Computed values

AgHgAuS2 (P21) by r2SCAN meta-GGA -> volume 22.0 Å³ per atom
Pb2GeSiO6 (R3) by r2SCAN+rVV10 -> volume 14.6 Å³ per atom
BiCaNa (F-43m) by r2SCAN meta-GGA -> volume 34.8 Å³ per atom
Be2MgTeO6 (R-3) by r2SCAN meta-GGA -> volume 9.5 Å³ per atom
CaLaON (P21/c) by DFT (PBE) -> volume 16.8 Å³ per atom
CuGaI2Br2 (P-4) by r2SCAN+rVV10 -> volume 31.8 Å³ per atom
RhIn (P6/mmm) by r2SCAN meta-GGA -> volume 19.6 Å³ per atom [measured: RhIn (Pm-3m): volume = 16.32 Å³/atom (diffraction)]
Ru3Sr2O10 (C2/m), spin polarization neglected by DFT (PBE) -> volume 13.2 Å³ per atom
HfScAcBaO6 (P-1) by r2SCAN meta-GGA -> volume 14.2 Å³ per atom
YCu3Al4O12 (P-1) by r2SCAN meta-GGA -> volume 9.1 Å³ per atom
Sr4Cu5O10 (P-1) by r2SCAN+rVV10 -> volume 13.7 Å³ per atom
AlP2O5N (Fmm2) by r2SCAN meta-GGA -> volume 17.8 Å³ per atom
PdRuS3O12 (P-1) by r2SCAN meta-GGA -> volume 13.1 Å³ per atom
CsFe2P2O8 (I-4) by r2SCAN meta-GGA -> volume 19.4 Å³ per atom
CoCuY2O6 (R-3) by r2SCAN+rVV10 -> volume 10.4 Å³ per atom
Tc3Sc2Si (P6_3/mmc) by r2SCAN meta-GGA -> volume 16.3 Å³ per atom